compound	space group	system	functional	remark	result	experiment
β-GaAlO3	C2/m	-	DFT (PBE)	-	volume 10.4 Å³/atom	-
ordered In0.75Ga0.25Sb	Amm2	-	MACE-MPA-0 (machine-learned potential)	-	volume 34.5 Å³/atom	-
dhcp K(10-10) surface	-	8.2 Å film	DFT (PBE)	-	electronic density of states near the Fermi level (within about 0.2 eV) 0.917 states/eV per atom	-
WZrSb2Cl2	P-6m2	-	rev-vdW-DF2	-	electronic density of states near the Fermi level (within about 0.4 eV) 0.446 states/eV per atom	-
ScVSi4	-	(110) slab, about 8 Å thick (on the ordered crystal's own axes), with Mg for the outermost Sc	r2SCAN meta-GGA	doubtful: the cells may differ in a second way, such as a distortion that only some of them made, so their differences needn't come from the stated change	workfunction 4.38 eV	-
LaLuZr2O7	Imma	-	SevenNet-l3i5 (machine-learned potential)	-	Hill-averaged shear modulus GH 80.56 GPa; isotropic Young's modulus in the Voigt–Reuss–Hill (VRH) scheme 207.0 GPa; frequency of the highest optical mode at Γ in the computed cell 747.2 cm^-1	-
HfTa2C3(001) surface	Immm	14.4 Å film	DFT (PBE)	-	workfunction 4.19 eV	-
ordered PbS0.8Te0.2	I4/m	neutral lead monovacancy (next to 4 S and 2 Te), 30-atom cell	DFT (PBEsol)	-	mean radial shift ⟨Δr⟩ of the defect's first neighbours (negative if inward) 0.028 Å; largest host-atom relaxation distance 0.365 Å	-
AuAlAsBr	Cc	(010) surface, 13.7 Å film	r2SCAN+D4	doubtful: it includes the strain energy of another functional's geometry	surface energy σ 0.42 J/m^2	-
Au3CuSn4(100) surface	C2/m	5.4 Å film	DFT (PBEsol)	-	surface energy σ 1.00 J/m^2	-
TiW2CN2(11-20) surface	P-6m2	8.6 Å film	r2SCAN meta-GGA	-	electronic density of states near the Fermi level (within about 0.2 eV) 0.497 states/eV per atom	-
Ga2Al2As3P	Pm	Fe substituting for Ga (next to 2 As and 2 P), 1 in 8	DFT (PBEsol)	-	energy of substitution 1.97 eV	-
Fe3CoNi4B4	Amm2	-	DFT (PBEsol)	-	volume 8.5 Å³/atom	-
WNb2VO8	Pmmm	-	DFT (PBE)	-	volume 11.5 Å³/atom	-
ordered Zr0.5Ti0.5PCl	-	nanosheet	HSEsol	doubtful	ionization potential (IP) 7.02 eV	-
Ta2O5(010) surface	Cmmm	13.1 Å film	DFT (PBE)	-	surface energy σ 0.61 J/m^2	-
SnPtSe4	P2/m	sheet, 2 layers	DFT-LDA	-	ionization potential (IP) 5.51 eV	-
Li3Al2GaO6(010) surface	C2/m	4.3 Å film	r2SCAN meta-GGA	-	calculated electronic band gap 3.07 eV	-
ordered W0.5Mo0.5S0.5Se1.5	Cm	nanosheet, 1 layer	PBE+D3(BJ)	-	mean nearest-neighbor separation 2.470 Å; vertical height h between the lowest and highest atoms 3.410 Å; a-axis length 3.249 Å; unit cell dimension b 5.626 Å	-
In3Ga3Al2N8	Cm	-	DFT-LDA	-	calculated electronic band gap 0.76 eV	-
ordered HgSe0.4Te0.6(100) surface	Imm2	9.2 Å film	DFT (PBE)	-	surface energy σ 0.10 J/m^2	-
MoSSe	Cm	-	HSE06@PBE	-	calculated electronic band gap 1.19 eV	MoSSe (P3m1): optical gap = 1.68 eV (film, 1 layer, photoluminescence)
ferroelectric SnPS3	-	-	r2SCAN+rVV10	-	a-axis length 6.537 Å; unit cell dimension b 7.463 Å; c lattice constant 11.52 Å; lattice angle β of the conventional cell 123.8 °	a = 6.529, b = 7.485, c = 11.317 Å (on the paper's own axes)
MgZn4O5	Cm	-	DFT (PBEsol)	-	calculated electronic band gap 1.03 eV	Zn0.8Mg0.2O (alloy, wurtzite, P63mc): optical gap = 3.75 eV (film, 300 K, nominal composition, Mg fraction 0.1725 by EDX, Tauc plot of absorption)